When the (110) surface of Zr2MnRh (P4/mmm) (6.8 Å film) is calculated with GGA-PBEsol (remark: doubtful), the electronic density of states near the Fermi level (within about 0.2 eV) is 1.051 states/eV per atom.
When Sn substituting for Sb (site 2 of 2) in AuSb4Te7 (P-3m1) (1 in 12) is calculated with optB88-vdW (remark: doubtful: it includes the strain energy of another functional's geometry), the substitutional energy is -0.24 eV.
When TaNa₂CsS₄ (#121) is calculated with PET-MAD-S 1.6+D3(BJ) (machine-learned potential), the Hill shear modulus is 9.73 GPa, the VRH Young's modulus is 25.88 GPa, the elastic modulus C11 is 47.32 GPa, the elastic modulus C12 is 21.84 GPa, the elastic modulus C13 is 15.05 GPa and the elastic modulus C33 is 34.18 GPa.
When a (100) slab of CuAgS (#62) (7.9 Å film) is calculated with sX-LDA, the computed Eg (direct) is 0.747 eV. In experiments on bulk CuAgS (room-temperature orthorhombic (beta), Cmc21), the band gap is 1.25 eV (powder, 300 K, diffuse reflectance).
When neutral H in an interstitial position (Hᵢ) in CsTe₂O₆ (#227) (36-atom cell, from the pure elements) is calculated with HSE (remark: doubtful: it includes the strain energy of another functional's geometry), the formation enthalpy is -0.38 eV.
We ran r2SCAN+rVV10 on a (311) slab of USi₃ (#221) (12.0 Å film) and found that its surface formation energy is 2.10 J/m2.
We ran r²SCAN on ZrPt2Si2 (Fmmm) (remark: doubtful: the cells may differ in a second way, such as a distortion that only some of them made, so their differences needn't come from the stated change) and found that its electronic density of states near the Fermi level (within about 0.4 eV) is 0.493 states/eV per atom.
When H on the O site (H_O) (4-fold site) in HP-clinoenstatite MgSiO₃ (1 in 24) is calculated with TM, the total magnetic moment per cell is 1 Bohr magnetons and the highest spin moment of any atom is 0.251 Bohr magnetons.